DFT results

PBE run on ordered Ge₀.₅Si₀.₅O₂ (100) surface [Pmn2₁, #31], 4.2 Å film finished: EA = 6.85 eV
HSE06@PBE run on Li2HfO3 [C2/m], (100) surface, 4.7 Å film finished: EA = 1.11 eV
HSE06@PBE run on CaHfO₂F₂ (112̄0) surface [R3m, #160], 5.6 Å film finished: EA = 2.38 eV
PBEsol run on stishovite (SiO2) [P42/mnm], (001) surface, 6.7 Å film finished: EA = 4.54 eV [lab value: SiO2 (amorphous): electron affinity = 0.9 eV (300 K, approximate)]
RPBE run on sinoite (disilicon dinitride oxide), (110) face, 4.7 Å film finished: EA = 3.29 eV
PBEsol run on alpha-LiGaO2 [R-3m], (11-20) surface, 8.7 Å film finished: EA = 3.35 eV
PBE run on gallium(II) telluride [R3m, #160], atomically thin sheet, 4 layers (remark: doubtful) finished: EA = 4.18 eV
HSE06@PBE run on 2H-tin(IV) sulfide [P3̄m1, #164], atomically thin sheet, 1 layer finished: EA = 4.94 eV [lab value: SnS2 (P-3m1): electron affinity = 4.24 eV]
r2SCAN run on Ag₂InGaSe₄ (100) surface [I4̄, #82], 15.0 Å film finished: EA = 5.22 eV
PBEsol run on Cs2FI [R-3m], (11-20) surface, 4.8 Å film finished: EA = 0.41 eV
PBE+U run on anatase titania (110) surface [I4₁/amd, #141], 8.0 Å film finished: EA = 3.72 eV [lab value: TiO2 (anatase, I41/amd): electron affinity = 3.9 eV]
PBE run on BaGa₂As₂ (010) surface [P2₁/c, #14], 20.2 Å film finished: EA = 3.55 eV
LDA run on AgCuS [Cmcm], (100) surface, 7.8 Å film finished: EA = 4.35 eV
r2SCAN run on In3PAsSb [Imm2], (100) surface, 4.4 Å film finished: EA = 3.69 eV
HSEsol run on 3R-MoSSe, atomically thin sheet, 3 layers (remark: doubtful) finished: EA = 5.31 eV
HSEsol run on ScFeCl₆ [R3, #146], atomically thin sheet, 1 layer finished: EA = 5.76 eV
r2SCAN+D4 run on Bi₃SbTe₆ [Cm, #8], atomically thin sheet, 2 layers (remark: doubtful) finished: EA = 4.41 eV
LDA+U run on wurtzite cuprous chloride (101̄0) surface [P6₃mc, #186], 13.2 Å film finished: EA = 4.68 eV
rev-vdW-DF2 run on ordered W₀.₅Mo₀.₅O₃ [Pmn2₁, #31], atomically thin sheet, 1 layer (remark: doubtful) finished: EA = 7.24 eV
r2SCAN run on In₂Ga₂AlP₅ (112̄0) surface [R3m, #160], 4.0 Å film finished: EA = 3.64 eV
r2SCAN run on ordered InAs₀.₅Sb₀.₅ (112̄0) surface [R3m, #160], 11.2 Å film finished: EA = 4.01 eV
HSE06@PBE run on α-GeSe [Pnma], sheet, 1 layer finished: EA = 3.14 eV [lab value: GeSe (Pnma): electron affinity = 4.27 eV (ionisation energy less the band gap)]
PBE run on ordered GeAs₀.₅P₀.₅, atomically thin sheet finished: EA = 3.94 eV
HSE06@PBE run on beta-gallia (100) surface, 17.9 Å film finished: EA = 4.43 eV [lab value: electron affinity = 4 eV (single crystal, (100) face, photoemission spectroscopy)]